Calculated properties

With DFT-PBEsol, we obtain for MgCd2ZnS4 (P3m1) a hole eff. mass (directional harmonic avg.) of 0.472 m₀. Calculations on Fe (I4/mmm) with WC yield a cell volume per atom of 10.4 A^3/atom. When Fe (Im-3m) is measured, the volume is 11.78 Å³/atom (diffraction). With PBE+D3(BJ), we obtain for WSe3 (P4/ncc) a calculated min. direct gap of 0.402 eV. Calculations on Li2FeNi3O8 (R-3m) (+3% uniaxial strain along [0001]) with DFT-PBE (remark: doubtful) yield a total energy per atom referenced to zero strain of 5.614 meV per atom and a uniaxial tensile stress (negative in compression) of 6.345 GPa. Calculations on SrNaInHg (P4/nmm) with rev-vdW-DF2 yield a formation energy per atom of -0.34 eV/atom. With DFT-r2SCAN, we obtain for WMn2Sn (Fm-3m) (+3.6% biaxial strain in the (001) plane) a cell volume per atom of 14.6 A^3/atom. Measurements on unstrained WMn2Sn (Fm-3m) find a volume of 15.75 Å³/atom (diffraction). With revPBE, we obtain for KTlAl2F8 (Cmmm) a hole eff. mass (directional harmonic avg.) of 1.512 m₀. Calculations on LaAgO2 (R-3m) with DFT-PBEsol yield a hole eff. mass (directional harmonic avg.) of 1.271 m₀. With DFT-r2SCAN, we obtain for AgMnSi3O8 (Pc) a magnetization M of 0.31 μ_B/atom. With DFT-PBE, we obtain for NbTi3O8 (C222) (+1% biaxial strain in the (001) plane) a cell volume per atom of 12.2 A^3/atom. With DFT (LDA), we obtain for NiPS3 (C2/m) a largest local spin magnetic moment μ_spin of 0.923 μ_B. When NiPS3 (C2/m) is measured, the ordered moment is 1.05 μB (monoclinic layered honeycomb, for Ni, quoted from earlier experiment). With GFN1-xTB (tight binding), we obtain for BN (P-6m2) (+2% biaxial strain in the (0001) plane, other dimensions held) (remark: without LO-TO splitting) a highest-frequency Γ mode without LO–TO splitting of 1140 cm-1. When unstrained BN (hexagonal, AA' stacking, P63/mmc) is measured, the highest zone-centre phonon is 1366 cm⁻¹ (Raman spectroscopy). Calculations on a sheet of GeSe2 with DFT (LDA) yield a work function Φ of 5.69 eV. Calculations on Ga3As2Bi (I-4m2) with DFT (LDA) yield a cell volume per atom of 25.2 A^3/atom. With DFT-r2SCAN, we obtain for InBPSb (R3m) (remark: without LO-TO splitting) a highest-frequency Γ mode without LO–TO splitting of 681 cm-1. With DFT-r2SCAN, we obtain for Ba2SnTiO6 (P4/mmm) (started as Pmm2) a formation energy per atom of -2.93 eV/atom. With RPBE, we obtain for Ru11Ni (Pmm2) a D(E) averaged from about 0.4 eV below to about 0.4 eV above EF of 0.981 states/eV per atom. Calculations on Ni4GeSi3 (R3) with SCAN yield a D(E) averaged from about 0.2 eV below to about 0.2 eV above EF of 0.325 states/eV per atom. With DFT-PBEsol, we obtain for Sc2PBr (P4/mmm) (at 12 GPa) (remark: without LO-TO splitting) a highest-frequency Γ mode without LO–TO splitting of 282 cm-1. Calculations on MAX-phase Ti2CGe with DFT-r2SCAN yield a D(E) averaged from about 0.2 eV below to about 0.2 eV above EF of 0.392 states/eV per atom. With HSE06@PBE, we obtain for monoclinic Ga2O3 (+1% biaxial strain in the (001) plane) a calculated band gap of 3.50 eV. In the lab, unstrained Ga2O3 (beta, monoclinic, C2/m) shows a band gap of 4.6 eV (powder, 300 K, diffuse reflectance). Calculations on MoWO6 (P4mm) with DFT-PBE yield a cell volume per atom of 14.4 A^3/atom. Calculations on Hf2SiGeO8 (Pmmm) with DFT-PBE (remark: doubtful: it includes the strain energy of another functional's geometry) yield a formation energy per atom of -2.64 eV/atom. With SevenNet-l3i5 (machine-learned potential), we obtain for ZrVP (Pnma) (-1.5% biaxial strain in the (100) plane) a cell volume per atom of 15.2 A^3/atom. In experiments on unstrained ZrVP (Pnma), the volume is 15.39 Å³/atom (diffraction). Calculations on AlBN2 (P3m1) with GW (G0W0@PBE) yield a calculated band gap of 5.63 eV. With MACE-MPA-0 (machine-learned potential), we obtain for Zn4P2S (P4/mmm) (remark: without LO-TO splitting) a highest-frequency Γ mode without LO–TO splitting of 253 cm-1. Calculations on a sheet of GeSe with HSE06@PBE yield a calculated min. direct gap of 1.261 eV. With DFT-HSE06, we obtain for GeSiO4 (C2) (+2% biaxial strain in the (010) plane) a calculated band gap of 5.55 eV. With DFT-PBEsol, we obtain for HgBe3S2Se2 (P3m1) a formation energy per atom of -0.66 eV/atom. With DFT-PBEsol, we obtain for In3Ga2P3As2 (Imm2) a unit-cell edge length a of 4.077 Å, a lattice parameter b of 4.088 Å, a c-axis length of 29.04 Å, a D_calc of 4.988 g cm⁻³ and a mean nearest-neighbour distance of 2.474 Å. With DFT-PBEsol, we obtain for LiNbO2S (Cc) an electron effective mass of 0.60 m₀. Calculations on Ag3In3Sn2 (Pm) with DFT-PBEsol yield a D(E) averaged from about 0.2 eV below to about 0.2 eV above EF of 0.371 states/eV per atom.